Simulation summary

Experimentally, NaTaO3 (Pm-3m) has a volume of 12.15 Å³/atom (diffraction). Within PBEsol, cubic sodium tantalate (No. 221) is found to have a volume of 12 Å³ per atom.